DFT results

| Compound | Space group | Theory | Enthalpy of formation [eV atom⁻¹] | experiment |
|---|---|---|---|---|
| wurtzite MgTe | - | PET-MAD (a learned potential that was trained on r²SCAN), at its own relaxed structure and not DFT's | -1.1 | formation enthalpy = -1.08 eV/atom (wurtzite (B4), 298 K) |
| CdCl2-type CoCl<sub>2</sub> | R-3m, No. 166 | PBE | -0.6 | formation enthalpy = -313 kJ/mol (298 K, assessed thermochemical data) |
| ScAg<sub>2</sub> | I4/mmm, No. 139 | HSE06 | -0.3 | - |
| Eu2O2(SO4) | C2/c | r²SCANh | -2.6 | - |
| Be<sub>4</sub>Si<sub>2</sub>O<sub>7</sub>(OH)<sub>2</sub> | Cmc2<sub>1</sub>, No. 36 | revPBE | -2.3 | - |
| KNb<sub>3</sub>O<sub>8</sub> | Cmcm, No. 63 | revTPSS | -2.6 | - |
| CdI2-type MgI<sub>2</sub> | - | r²SCAN+D3 | -1.2 | formation enthalpy = -367 kJ/mol, or -1.27 eV/atom (CdI2 type) |
| BiMn<sub>2</sub>O<sub>5</sub> | Pbam, No. 55 | r2SCAN | -1.9 | - |